Calculated properties

1. orthorhombic perovskite TbFeO₃: revPBE (remark: 4f moments left out) site-resolved spin magnetic moment of Fe 3.59 μ_B [experiment: ordered moment 4.8 μB (orthorhombic perovskite, for Fe, neutron diffraction)]
2. spinel ZnFe₂O₄ (space group Fd3̄m): RPBE site-resolved spin magnetic moment of Fe 3.71 μ_B, site-resolved spin magnetic moment of O 0.08 μ_B [experiment: ordered moment 4 μB (spinel, for Fe, extrapolated to 0 K)]
3. KFeO₂ (space group Pbca): revPBE+D3 site-resolved spin magnetic moment of Fe 3.22 μ_B [experiment: ordered moment 3.91 μB (for Fe)]
4. Fe2MnSi (space group Fm-3m): BLYP site-resolved spin magnetic moment of Fe 0.62 μ_B, site-resolved spin magnetic moment of Mn 2.50 μ_B [experiment: ordered moment 2.3 μB (L2_1 full Heusler, for Mn, neutron diffraction)]
5. olivine LiFePO₄: HSE06+D3 (remark: D3 may have made this false) site-resolved spin magnetic moment of Fe 3.44 μ_B [experiment: ordered moment 3.93 μB (olivine, single crystal, for Fe, 10 K, single-crystal neutron diffraction)]
6. calcite-type FeBO₃ (space group R3̄c): hybrid DFT (HSE06) site-resolved spin magnetic moment of Fe 4.10 μ_B [experiment: ordered moment 4.7 μB (for Fe, 77 K)]
7. tetragonal Fe₂B (space group I4/mcm): optB88-vdW site-resolved spin magnetic moment of Fe 1.85 μ_B [experiment: ordered moment 1.9 μB (tetragonal CuAl2-type, for Fe)]
8. orthorhombic LaFeO₃: hybrid DFT (HSE06) site-resolved spin magnetic moment of Fe 3.97 μ_B [experiment: ordered moment 4.4 μB (orthorhombic perovskite, for Fe, neutron diffraction)]
9. hexagonal FeGe: vdW-DF2 site-resolved spin magnetic moment of Fe 1.65 μ_B [experiment: ordered moment 1.5 μB (B35-type hexagonal kagome (CoSn type), single crystal, for Fe, neutron scattering)]
10. Fe2VSn (space group Fm-3m): r²SCAN+rVV10 site-resolved spin magnetic moment of Fe 2.16 μ_B, site-resolved spin magnetic moment of V 0.00 μ_B
11. La4FeSb2S10 (space group Pbcm): DFT (PBEsol) site-resolved spin magnetic moment of Fe 2.90 μ_B
12. Fe₃Si (space group Fm3̄m): revPBE site-resolved spin magnetic moment of Fe 2.56 μ_B [experiment: ordered moment 1.35 μB (DO3 ordered, for Fe, polarized neutron diffraction)]
13. inverse Heusler Fe₂CoGa: revTPSS site-resolved spin magnetic moment of Fe 2.56 μ_B, site-resolved spin magnetic moment of Co 1.12 μ_B
14. marcasite-type FeSe₂ (space group Pnnm): r²SCAN0 site-resolved spin magnetic moment of Fe 0.00 μ_B
15. inverse Heusler Fe2CoSi (space group F-43m): RPBE site-resolved spin magnetic moment of Fe 2.69 μ_B, site-resolved spin magnetic moment of Co 1.07 μ_B
16. L12 FePd₃ (space group Pm3̄m): vdW-DF3-opt2 site-resolved spin magnetic moment of Fe 3.29 μ_B, site-resolved spin magnetic moment of Pd 0.35 μ_B [experiment: ordered moment 3.1 μB (Cu3Au type, for Fe, atomically ordered, neutron diffraction), ordered moment 0.5 μB (Cu3Au type, for Pd)]
17. Fe₂As (space group P4/nmm): revPBE+D3 site-resolved spin magnetic moment of Fe 1.96 μ_B [experiment: ordered moment 1.28 μB (for Fe, 290 K, Fe I site)]
18. β-NaFeO₂: DFT (PBEsol) site-resolved spin magnetic moment of Fe 3.13 μ_B [experiment: ordered moment 4.2 μB (β, for Fe, 290 K)]
19. FeSi2 (space group Cmce): revPBE site-resolved spin magnetic moment of Fe 0.00 μ_B
20. PrFe4P12 (space group Im-3): BEEF-vdW (remark: 4f moments left out) site-resolved spin magnetic moment of Fe 0.00 μ_B
21. orthorhombic perovskite TmFeO₃: hybrid DFT (HSE06) (remark: 4f moments left out) site-resolved spin magnetic moment of Fe 3.97 μ_B
22. L10 FePt (space group P4/mmm): MS2 site-resolved spin magnetic moment of Fe 3.09 μ_B, site-resolved spin magnetic moment of Pt 0.00 μ_B [experiment: ordered moment 2.8 μB (for Fe, by neutron diffraction, on a bulk sample)]
23. marcasite FeTe₂: PBE0 site-resolved spin magnetic moment of Fe 0.00 μ_B
24. FeGe2 (space group I4/mcm): r²SCAN+D3 site-resolved spin magnetic moment of Fe 2.00 μ_B [experiment: ordered moment 1 μB (for Fe, 4.2 K, approximate)]